Simulation summary

| Crystal | Symmetry | Case | Method | Remark | Result | measured |
|---|---|---|---|---|---|---|
| HgMgSe2 | P-4m2 | - | PBEsol | - | CBM effective mass 0.07 m₀ | - |
| AlB2-type titanium diboride | - | neutral O interstitial (O(i)), 24-atom cell, Ti-rich | TPSS | doubtful: it includes the strain energy of another functional's geometry | E_form 2.68 eV | - |
| Se4SnTi | P3m1 | Cr substituting for Sn (Cr(Sn)), 1 in 4 | vdW-DF-cx | doubtful: the moment doesn't fit the electron count, so bands are partly filled on this k-mesh | total magnetization of the cell 2.516 Bohr magnetons; maximum local spin moment 2.964 Bohr magnetons | - |
| Mg2SnO4 | Pbam | (010) surface, 14.7 Å film | revTPSS | doubtful: it includes the strain energy of another functional's geometry | specific surface energy 1.09 J m-2 | - |
| Ga3InSb4 | P-43m | - | PBE | - | K0 42 GPa | - |
| Cu2MnSnS4 (copper manganese tin sulfide) | Fmm2 | - | HSE06 | - | magnetization M 0.62 μ_B/atom | Cu2MnSnS4 (I-42m): saturation moment per atom = 0.5875 μB (in a saturating field, 1.4 K, vibrating-sample magnetometry) |
| As4Ga5P | R3m | - | PBE | - | hole conductivity effective mass (directional harmonic mean) 0.066 m₀ | - |
| C2GeTa | P63mc | - | LDA | - | enthalpy of formation 0.39 eV atom⁻¹ | - |
| 1T-tin(IV) sulfide | - | 2D slab, 1 layer | PBE+D3(BJ) | - | enthalpy of formation -0.45 eV atom⁻¹ | - |
| TiS2 (titanium(IV) sulfide) | P-3m1 | 2D slab, 2 layers | r2SCAN+rVV10 | - | cleavage energy 0.36 J m-2 | - |
| Li9Ge4 | P63/mmc | - | PBE | - | enthalpy of formation -0.35 eV atom⁻¹ | - |
| MoTe4W | C2/m | 2D slab, 1 layer | SCAN | - | calculated direct gap Eg,dir 1.205 eV | - |
| Mg2TiSn3O10 | Cm | - | LDA | - | crystallographic density Dx 5.157 g/cc; mean nearest-neighbor separation 1.964 angstrom; length of lattice vector a 10.12 angstrom; unit cell dimension b 3.863 angstrom; c 10.09 angstrom; cell angle beta (conventional cell) 90.45 ° | - |
| Al2B3N4P | Cm | neutral N vacancy (next to 2 B), 30-atom cell, from the pure elements | SevenNet-0 (machine-learned potential) | - | E_form 3.79 eV | - |
| O4SnTi | P21/c | - | PBE | - | cell volume per atom 10.6 Å3/atom | - |
| HfSi4Ti2Zr | Pm | In substituting for Si (In(Si)) (site 3 of 4), 6.25% In | PBE | - | average DOS within approximately ±0.4 eV of the Fermi level 0.401 states/eV per atom | - |